Computed values

CO2 in P4_2/mnm (at 2 GPa) was studied in PET-MAD-S 1.6+D3(BJ) (machine-learned potential) (remark: without LO-TO splitting), where its highest zone-center phonon frequency equals 2293 cm-1. In experiments on CO2 (alpha-CO2 (cubic), Pa-3), the highest zone-centre phonon is 2344 cm⁻¹ (film, 65 K, infrared transmission spectroscopy).
Hf4Se3S in C2 was studied in PET-OMat-S (machine-learned potential), where its shear modulus (Hill average) equals 81.02 GPa, its Young's modulus (Hill average) equals 203.3 GPa, its Poisson's ratio (Hill average) equals 0.255, its longitudinal speed of sound in a polycrystal equals 4.774 km/s, its transverse speed of sound in a polycrystal equals 2.739 km/s and its elastic Debye temperature equals 340.1 K.
Within r²SCAN, Cu3Au-type Cu3Pd (-3% uniaxial strain along [111]) is found to have a calculated band gap of 0.00 eV. Experiment gives unstrained Cu3Pd (Fm-3m) a band gap of 0 eV (a metal, no gap).
Cu2InFrS2 in C2/m was studied in GGA-PBEsol, where its calculated smallest direct gap equals 0.246 eV.
Within r²SCAN, PrKS2 in R-3m (-0.8% biaxial strain in the (0001) plane) is found to have a spin polarisation near the Fermi level of 100 % and a largest spin moment on one atom of 1.894 μB.
Within DD-RSH-CAM, NaBrF2 in R-3m is found to have a calculated band gap of 5.91 eV.
Within r2SCAN+rVV10, GeSc4Se7 in P-3m1 is found to have a formation energy of -1.61 eV/atom.
Within r2SCAN+D3(BJ), ZrHfSe10 in Amm2 (-3.6% biaxial strain in the (001) plane) is found to have a longest distance from Hf to its first shell of neighbours of 2.717 Å and a strain normal to the (001) plane of 1.238 %.
Within HSE, Cu2RuO2F4 in C2/m (on the lattice of RuAg2O2F4) is found to have a calculated band gap of 1.35 eV.
Within HSE, Au2CdGeS3Te in Cm is found to have a calculated smallest direct gap of 1.021 eV.
Within PBEsol+D3(BJ), ZnCdAu2 in P4/mmm (started as Cmmm) is found to have a density of states within about 0.2 eV of the Fermi level of 0.228 states/eV per atom.
Within r²SCAN, WRh2 in I4/mmm is found to have an elastic Debye temperature of 413.7 K.
Within GGA-PBEsol, CrPbLi2O4 in I-42m (remark: without LO-TO splitting) is found to have a highest zone-center phonon frequency of 694 cm-1.
orthorhombic Sb2Se3 (+1.5% shear strain between [001] and [010]) was studied in rev-vdW-DF2, where its mean electron effective mass equals 0.41 m_e. Measurements on unstrained Sb2Se3 (Pnma) find an electron mass of 2.2 m_e.
VMgBr6 in R-3 (-3% biaxial strain in the (0001) plane) was studied in r²SCAN, where its volume equals 25.3 Å³/atom.
Pt5MnSb in P4/mmm was studied in DFT-LDA, where its elastic constant C13 equals 178.9 GPa, its elastic constant C33 equals 298.9 GPa, its elastic constant C44 equals 87.10 GPa, its largest spin moment on one atom equals 3.719 μB, its magnetocrystalline anisotropy (positive for an easy axis) equals -0.092 meV/atom and its magnetocrystalline anisotropy per volume (positive for an easy axis) equals -0.917 MJ/m³.
Within PET-OMat-S (machine-learned potential), V3MnAl2C2 in P3m1 is found to have a bulk modulus of 158 GPa.
InAlGaPdIr2Ta3 in Pm (-0.75% uniaxial strain along [001]) was studied in GGA-PBEsol, where its density of states within about 0.2 eV of the Fermi level equals 0.457 states/eV per atom, its energy relative to the unstrained cell equals 0.726 meV/atom and its uniaxial stress, positive in tension equals -1.749 GPa.
Within r²SCAN, Nb3Ta3HfC7 in R3m (at 5 GPa) is found to have a lattice constant a of 3.163 Å, a lattice constant c of 54.23 Å, a density of 11.50 g/cm³, a mean distance to the nearest neighbour of 2.225 Å, a shortest distance from Ta to its first shell of neighbours of 2.211 Å and a longest distance from Ta to its first shell of neighbours of 2.236 Å.
Within TM, C14H8AuP6O2 in P-1 (at 3 GPa) is found to have a density of states within about 0.4 eV of the Fermi level of 0.090 states/eV per atom.
Within r²SCAN, stibivanite-2M (Sb2VO5) (no spin) is found to have a calculated band gap of 0.00 eV.
MnSi6 in Cmcm (on the lattice of MnAl6) was studied in GGA-PBEsol, where its density of states within about 0.4 eV of the Fermi level equals 0.606 states/eV per atom, its spin polarisation near the Fermi level equals 3.21 % and its largest spin moment on one atom equals 1.327 μB.
Within GGA-PBEsol, Ni3Pd5Fe2 in C2/m is found to have a density of states within about 0.2 eV of the Fermi level of 0.964 states/eV per atom, a spin polarisation near the Fermi level of -67.43 % and a largest spin moment on one atom of 3.018 μB.
Within vdW-DF-C09, Zn7Ba2Ge in P-4m2 (on the lattice of Ba2Zn7Cd) is found to have a density of states within about 0.2 eV of the Fermi level of 0.651 states/eV per atom.